Computed values

We ran DFT-PBEsol on B4N3P (Pm) and found that its V/N is 7 Å3/atom. We ran hybrid DFT (HSE06) on ScB4N5 (I-4m2) and found that its V/N is 7 Å3/atom. When RhInO4 (P21/c) is calculated with DFT-PBEsol, the V/N is 12 Å3/atom. When SrPb2Te3 (P-3m1) is calculated with PET-OMAD-S (machine-learned potential), the V/N is 35 Å3/atom. When LuNbSe4 (C2/c) is calculated with DFT (r2SCAN), the V/N is 24 Å3/atom. We ran DFT-PBEsol on 2H-AuAlO2 (P63/mmc) and found that its V/N is 11 Å3/atom. When Cd3ZnO4 (P-43m) is calculated with DFT (r2SCAN), the V/N is 15 Å3/atom. We ran MACE-MPA-0 (machine-learned potential) on TiCo2P2 (P-3m1) and found that its V/N is 13 Å3/atom. When CsYSTe (R3m) is calculated with PET-MAD-S 1.6 (machine-learned potential), the V/N is 34 Å3/atom. We ran DFT (r2SCAN) on In3Ga2P2As3 (C2) and found that its V/N is 25 Å3/atom. We ran r2SCAN+D4 on GaAlB3N5 (R3m) (+1.5% (0001) biaxial strain) and found that its V/N is 8 Å3/atom. We ran DFT-PBEsol on Cs2Rb2Li2BiSb (Pm) and found that its V/N is 41 Å3/atom. When ST12 germanium (+1.5% (001) biaxial strain) is calculated with DFT (LDA), the V/N is 20 Å3/atom. As measured, unstrained Ge (P43212) has a volume of 20.45 Å³/atom (diffraction). We ran r2SCAN+SOC on La3AgN3 (P4/mmm) and found that its V/N is 19 Å3/atom. We ran rVV10 on Au2H2SeS (Cm) and found that its V/N is 20 Å3/atom. We ran PET-MAD-S 1.6+D3(BJ) (machine-learned potential) on Zn2SSe (Pmm2) and found that its V/N is 21 Å3/atom.